Calculated properties

When Ca3Al2O6 (phase not stated) at ambient pressure is measured, the refractive index is 1.71 (at 589 nm, cubic). DFT (PBEsol) gives Ca3Al2O6 (I4/mmm) (pressure: 6 GPa) a lowest optical phonon at the zone centre (negative if imaginary) of 131.1 cm⁻¹, a mean electronic relative permittivity of 3.691, a long-wavelength refractive index (mean over directions) of 1.921 and a birefringence (extraordinary less ordinary index) of 0.037. r2SCAN+rVV10 predicts that stannite Ag2CoSnS4 (-1.6% (100) biaxial strain) has a largest spin moment on one atom of 2.425 μB. In the lab, PbO2 (P42/mnm) at ambient pressure shows a volume of 13.87 Å³/atom (diffraction). MACE-MPA-0 (machine-learned potential) predicts that PbO2 (Pnnm) (pressure: 4.5 GPa) has a volume of 14.2 Å³/atom. HISS gives SnZn4Se4Te (R3m) a calculated smallest direct gap of 1.894 eV. HSE06 hybrid DFT gives Sc4S7O (Cm) a mean electron mass of 0.63 m_e. Experimentally, GeO2 (P42/mnm) has a static permittivity of 14.5 (single crystal, in the basal plane, infrared reflectance). DFT (PBEsol) gives GeO2 (Ima2) a static permittivity of 4.5. HSE06 hybrid DFT predicts that In3SbS2 (Immm) (pressure: 0.5 GPa) (remark: without LO-TO splitting) has a top optical phonon of 191 cm-1. GAM gives Ag4Al (Immm) a lowest optical phonon at the zone centre (negative if imaginary) of 54.39 cm⁻¹.